Simulation summary

Compound; Space group; Case; measured; Method; Remark; Result
WMoS4; P-6m2; -; -; PBE+D3(BJ); -; "a-axis length 3.151 angstrom; unit-cell parameter c 12.10 angstrom; calculated density 6.513 g cm⁻³; mean distance to the closest neighbouring atom 2.403 angstrom"
Cd2AsI; R3m, rhombohedral; -; -; SevenNet-l3i5+D3(BJ) (machine-learned potential); without LO-TO splitting; maximum zone-center phonon frequency (no LO-TO splitting) 200 cm⁻¹
Au4SnIn; R3; at 8 GPa; -; r²SCAN; -; average volume per atom 18.7 Å³/atom
K2La2SiC3O12; Pm; +1.5% biaxial strain in the (001) plane; -; PET-OMat-S (machine-learned potential); -; average volume per atom 14.9 Å³/atom
Ni2Hf3Si3; Cmcm, orthorhombic; -; -; GGA-PBE; -; maximum atom-resolved spin moment 0.000 Bohr magnetons
AlBNP; P3m1; -; -; GW (G₀W₀@PBE); -; computed direct gap E_g,dir 2.339 eV
ordered Ta0.5Nb0.5Ga3; P4/mmm, tetragonal; +3% biaxial strain in the (001) plane; -; LDA; -; density of states N(E) averaged over approximately E_F ± 0.2 eV 0.219 states/eV per atom
ordered AlSe0.625S0.375; Pm, monoclinic; -; -; PBE+D3(BJ); doubtful; electron effective mass 0.49 m₀
Pb2Pd3Ga; R-3m; -; -; GGA-PBEsol; -; density of states N(E) averaged over approximately E_F ± 0.2 eV 0.604 states/eV per atom
In6ZrBa; P4/mmm, tetragonal; -; -; GGA-PBEsol; -; "a-axis length 4.656 angstrom; unit-cell parameter c 9.336 angstrom; calculated density 7.527 g cm⁻³; mean distance to the closest neighbouring atom 3.194 angstrom"
NbTa2Rb3O9; P-3m1, trigonal; -; -; GGA-PBE; -; formation enthalpy -2.54 eV/atom
ordered Sc0.5In0.5N; R-3m, rhombohedral; -; -; GGA-PBE; -; "hole conductivity effective mass (directional harmonic mean) 0.422 m₀; G_VRH 100.2 GPa; Young's modulus (Voigt–Reuss–Hill average) 253.5 GPa; C11 357.0 GPa; C12 103.7 GPa"
ordered Hf0.5Zr0.5Si; P21/c, monoclinic; -; -; PET-OMAD-S (machine-learned potential); -; "G_VRH 88.73 GPa; Young's modulus (Voigt–Reuss–Hill average) 219.8 GPa; highest zone-center phonon frequency of the computed cell 398.9 cm⁻¹; energy relative to the ordered Pmn21 structure 1.799 meV per atom"
wurtzite zinc selenide; -; -; ZnSe (F-43m): Poisson's ratio 0.29, longitudinal speed of sound 4.58 km/s, transverse speed of sound 2.46 km/s, Debye temperature 271 K (calorimetric, extrapolated to 0 K); GGA-PBE; -; "C33 111.7 GPa; C44 22.61 GPa; isotropic Poisson ratio (VRH) 0.296; longitudinal wave speed c_L in a polycrystal 4.275 km s⁻¹; isotropic aggregate V_S 2.303 km s⁻¹; θ_D from the mean sound velocity 266.6 K"
B4NP3; Pmm2, orthorhombic; -; -; GGA-PBE; -; hole conductivity effective mass (directional harmonic mean) 0.296 m₀
PbFCl; P63/mmc; -0.5% uniaxial strain along [0001]; unstrained PbFCl (P4/nmm): band gap 5.2 eV (single crystal, reflection spectroscopy); HSE; -; computed band gap E_g 4.54 eV
TiRuS4; Cmmm, orthorhombic; at 2.5 GPa; -; GGA-PBEsol; -; density of states N(E) averaged over approximately E_F ± 0.2 eV 0.615 states/eV per atom
Sb3B5As8; Pm, monoclinic; on the lattice of Al3B5As8; -; GGA-PBE; -; computed band gap E_g 0.00 eV
InK2As; P63/mmc, hexagonal; -; -; PET-MAD-S 1.6 (machine-learned potential); -; "C11 -2.26 GPa; C12 50.91 GPa; C13 5.55 GPa; C33 37.99 GPa; C44 9.24 GPa"
Mg3ZnS2Se2; P3m1; -; -; GGA-PBEsol; -; average volume per atom 23.4 Å³/atom
LiAsVO4; Cmcm; -; -; PBE+U; -; total magnetic moment per atom 0.00 μ_B/atom
TiSiO4; Fmmm; -; -; SevenNet-0 (machine-learned potential); -; average volume per atom 21.6 Å³/atom
cubic perovskite rubidium tin iodide; -; -; -; RPBE; -; formation enthalpy -1.06 eV/atom
Zn2SSe; P3m1; +4.5% biaxial strain in the (0001) plane, other dimensions held; -; PBEsol+D3(BJ)+SOC; -; computed direct gap E_g,dir 1.054 eV